| compound | space group | case | method | remark | result | experiment |
|---|---|---|---|---|---|---|
| CN5Ta6 | No. 155 | - | r²SCAN | - | formation enthalpy -1.18 eV per atom | - |
| IO6PtRb | No. 149 | under biaxial strain of -1.6% in the (11-20) plane | HSE06 | - | computed E_gap 3.88 eV | - |
| Cu2P2PbSr | No. 164 | - | BEEF-vdW | - | mean atomic volume 21.0 Å³ per atom | - |
| Au4InSrZn | No. 119 | - | HSE06 | - | B0 84 GPa | - |
| Mo2CuGa | Pmmm | - | r²SCAN | - | crystallographic density Dx 9.426 g cm⁻³; nearest-neighbor distance averaged over all atoms 2.607 Å; unit-cell edge length a 2.659 Å; unit cell dimension b 4.123 Å; c-axis length 5.226 Å; mean bond length between the Mo site and its 12 nearest neighbours 2.731 Å | - |
| LiTaIrAl | F-43m | +4.5% biaxial strain in the (001) plane | r²SCAN | - | mean atomic volume 15.1 Å³ per atom | - |
| SnSi3Ge4 | P3m1 | - | WC | - | computed E_gap 0.00 eV | - |
| Cu2Si | No. 71 | - | HISS | - | mean atomic volume 12.2 Å³ per atom | - |
| PtRb2Se2 | No. 71 | under biaxial strain of +3.6% in the (100) plane | HSE06 | - | computed minimum direct energy gap 2.596 eV; total energy per atom referenced to zero strain 12.06 meV atom⁻¹; avg. in-plane stress (+ = tension) 1.710 GPa | - |
| AlIn2N4Sc | No. 38 | external pressure of 4 GPa | PBEsol | without LO-TO splitting | highest optical phonon frequency at Γ 662 cm^-1 | - |
| CGe3Si4 | No. 8 | - | vdW-DF3-opt2 | doubtful: it includes the strain energy of another functional's geometry | ΔE_mix vs. C2/m SiGe and C2/m SiC 144.8 meV atom⁻¹ | - |
| Mg2Hg2SeTe3 | P-4m2 | - | PET-OMat-S (machine-learned potential) | - | B0 35 GPa | - |
| NaBaAgSnS4 | I-4 | at 1 GPa | r²SCAN | - | min. optical phonon freq. at Γ (imag. as negative) 33.52 cm^-1; one-third of the trace of the high-frequency dielectric tensor 5.149; mean long-wavelength refractive index 2.269; extraordinary minus ordinary refractive index -0.102 | - |
| InGa6As5Sb2 | Imm2 | +2% biaxial strain in the (001) plane | HSEsol | - | computed E_gap 0.52 eV | - |
| F4H2K2MgZn | No. 139 | - | PBEsol | - | hole effective mass mh* harmonically averaged over directions 3.515 mₑ; Voigt–Reuss–Hill shear modulus 28.11 GPa; Hill-averaged Young's modulus 68.96 GPa; largest normal-mode wavenumber at the simulation cell's Brillouin-zone center 1746 cm^-1; ν_VRH 0.227; longitudinal acoustic velocity (polycrystalline average) 5.047 km/s | - |
| Hg2MgTe3 | No. 119 | - | PBEsol | doubtful: two programs disagree under PBEsol | Tr(κL)/3 at room temperature 1.109 W m-1 K-1; phonon thermal conductivity perpendicular to the c-axis at room temperature 1.262 W m-1 K-1; lattice thermal conductivity in the c direction at room temperature 0.804 W m-1 K-1; average lattice thermal conductivity of the isotopically pure crystal at room temperature 1.117 W m-1 K-1 | - |
| Ag2ZnPbS4 | I-4 | - | HISS | - | computed E_gap 1.36 eV | - |
| HgTe2Zn | No. 122 | external pressure of 1.5 GPa | PET-OMAD-S (machine-learned potential) | - | mean atomic volume 30.1 Å³ per atom | - |
| BiNbO6Pb2 | No. 123 | - | r²SCAN | - | formation enthalpy -1.57 eV per atom | - |
| CoH6La | No. 166 | under biaxial strain of -0.5% in the (0001) plane | PBEsol | - | mean atomic volume 7.9 Å³ per atom | - |
| AsIn2Sb | No. 8 | - | vdW-DF-cx | - | computed E_gap 0.00 eV | InAs0.50Sb0.50 (alloy, zinc blende, F-43m): band gap 0.11 eV (film, 5 K, magneto-infrared transmission) |
| La2PbSnO6 | R-3 | - | PBEsol | - | formation enthalpy -2.42 eV per atom | - |
| InRu2Ta | No. 225 | - | HSE06 | doubtful | computed minimum direct energy gap 0.462 eV | - |
| NiB4 | R-3m | - | MACE-MPA-0 (machine-learned potential) | - | mean atomic volume 7.4 Å³ per atom | - |